formula	symmetry	case	method	remark	calculated smallest direct gap [eV]	experiment
BiS2	C2/m	-	PBE0@PBE	-	2.554	-
GaBP2(11-20) surface	P3m1	3.5 Å film	DFT-PBEsol	-	1.272	-
CdSnP2(11-20) surface	P3m1	6.2 Å film	DFT-PBEsol	-	0.464	bulk CdSnP2 (I-42d): band gap = 1.17 eV
Al2GaAs3	I-4m2	(100) surface, 8.0 Å film	DFT-HSE06	-	2.316	-
theta-Al2O3	-	-	PBE0@PBE	-	7.279	Al2O3 (α, R-3c): band gap = 8.8 eV (300 K)
ordered GeS0.5Te0.5(010) surface	Cm	13.9 Å film	HSE03	doubtful: the cells may differ in a second way, such as a distortion that only some of them made, so their differences needn't come from the stated change	0.910	-
alpha-quartz SiO2	P3221	(0001) surface, 9.1 Å film	PW91	-	3.841	bulk SiO2 (P42/mnm): optical gap = 8.75 eV (single crystal, 290 K, optical absorption threshold)
CdZnSeTe(11-20) surface	R3m	8.6 Å film	DFT-r2SCAN	-	1.921	-
rutile TiO2	P42/mnm	(001) surface, 7.4 Å film	DFT-HSE06	-	3.222	bulk TiO2 (rutile, P42/mnm): smallest direct gap = 3.2 eV
akimotoite (MgSiO3)	R-3	(0001) surface, 9.1 Å film	PBE0@PBE	-	6.402	bulk MgSiO3 (enstatite, Pbca): band gap = 8.8 eV (300 K, normal-incidence specular reflectance)
GeSi2	C2/m	-	HSE06@PBE	-	1.100	-
InAl2P3(11-20) surface	P3m1	4.0 Å film	PBE0@PBE	-	3.740	-
ordered Mg0.5Zn0.5O(10-10) surface	R-3m	3.5 Å film	HSE06@PBE	-	2.951	Mg0.5Zn0.5O (alloy, P63mc): band gap = 4.5 eV (film)
MgS	-	(001) film, about 10 Å thick, with Zn for the outermost Mg	DFT-PBEsol	-	1.593	-
Sc2Te3	R-3m	-	DFT-HSE06	-	1.784	-
InN	F-43m	-	HSEsol	-	0.311	band gap = 0.61 eV (zincblende, direct)
AlGaO3	R3c	(11-20) surface, 4.9 Å film	HSE06@PBE	-	3.841	AlGaO3 (alloy, R-3c): band gap = 6.45 eV (film, XPS energy-loss onset)
Cs2O(11-20) surface	R-3m	10.7 Å film	revPBE	-	0.643	bulk Cs2O (R-3m): smallest direct gap = 2.2 eV (powder, 4.2 K, optical absorption)
MgZnSSe(11-20) surface	P3m1	8.1 Å film	HSE06@PBE	-	3.529	-
Mg2CdZnO4(11-20) surface	P3m1	8.4 Å film	SCAN	-	1.790	-
ZnTiO3	Pna21	(010) surface, 7.6 Å film	DFT-HSE06	-	4.587	bulk ZnTiO3 (R-3): band gap = 3.1 eV
ordered CdSe0.5Te0.5(11-20) surface	P3m1	6.7 Å film	DFT-PBE	-	1.740	-
Ge2SbScSe5	P3m1	-	DFT (LDA)	-	0.629	-
BeCd4Se2Te3(010) surface	Cm	4.3 Å film	PBEsol+D3	-	2.336	-
SnSi2	C2/m	-	DFT-HSE06	-	1.256	-
ordered W0.5Mo0.5S2	Cm	sheet, 1 layer	HSE06@PBE	-	2.374	bulk W0.5Mo0.5S2 (alloy, P63/mmc): smallest direct gap = 1.92 eV (80 K, reflectance)
ordered In0.5Al0.5As(11-20) surface	P3m1	10.4 Å film	HSEsol	-	1.883	-
Li2AgP(0001) surface	P6_3/mmc	3.8 Å film	DFT-PBE	doubtful: the gap is so narrow that the bands may be crossed or inverted	0.029	-
Sc2InAl3N6	P31m	(10-10) surface, 4.9 Å film	DFT-PBEsol	-	1.608	-
Zn5SSe3Te(010) surface	Imm2	6.0 Å film	DFT-PBEsol	-	1.510	-
InTe	P-6m2	sheet, 1 layer	LDA (VWN)	-	1.487	InTe (P63/mmc): band gap = 1.8 eV (film, 2 layers, scanning tunnelling spectroscopy)
ZnCl2	R-3m	-	rev-vdW-DF2	-	4.151	-